{"formula": "cubic CoSrO3", "experiment": "volume = 11.23 Å³/atom (diffraction)", "xc": "r2SCAN+U", "V/N [Å^3/atom]": 11}
{"formula": "BiOF", "sg": "Pnma", "experiment": "BiOF (P4/nmm): volume = 14.66 Å³/atom (diffraction)", "xc": "r2SCAN+rVV10", "V/N [Å^3/atom]": 14}
{"formula": "PtK4TeSe4", "sg": "Pmmm", "xc": "r2SCAN+rVV10", "V/N [Å^3/atom]": 28}
{"formula": "Sr4Cu3MnO9", "sg": "Pm-3n", "xc": "r²SCAN", "V/N [Å^3/atom]": 13}